Task: estimate the SCAN result for ordered Sn0.5Si0.5O2 [Cmmm, orthorhombic].
Answer: volume 9.8 Å³ per atom

Task: estimate the rSCAN result for platinum monogermanide [F-43m, cubic].
Answer: volume 21.6 Å³ per atom
Measurements on PtGe (Pnma) find a volume of 16.08 Å³/atom (diffraction).

Q: What does DFT-LDA give for copper(II) iodide [P4/mmm, tetragonal]?
A: The volume is 36.0 Å³ per atom.

Task: estimate the r2SCAN meta-GGA result for Nb2Zr2HfN5 [R3m, rhombohedral] (+0.5% [0001] uniaxial strain).
Answer: volume 11.4 Å³ per atom

Task: estimate the DFT (PBE) result for Ni6PtFe [P4/mmm, tetragonal] (-1.5% [001] uniaxial strain).
Answer: volume 11.6 Å³ per atom

Task: estimate the rVV10 result for PbCoH3 [Cmcm, orthorhombic] (P = 2 GPa).
Answer: volume 11.2 Å³ per atom

Task: estimate the DFT-LDA result for CdZnTe2 [R3m] (+2% biaxial strain in the (0001) plane).
Answer: volume 31.1 Å³ per atom

Task: estimate the DFT-LDA result for dimolybdenum nitride [I41/amd, tetragonal] (+2% [001] uniaxial strain).
Answer: volume 11.7 Å³ per atom
Experimentally, unstrained Mo2N (I41/amd) has a volume of 11.76 Å³/atom (diffraction).